Simulation summary

* InPS4 (I-4), on the r2SCAN structure: GLLB-SC calculated band-gap energy 4.13 eV; vs observed: band gap = 3.44 eV
* YAlO3 (Pnma): MS2 a 5.314 Å, cell length b 7.373 Å, c 5.174 Å; vs observed: a = 5.329, b = 7.37, c = 5.178 Å (single crystal, single-crystal X-ray diffraction, on the paper's own axes)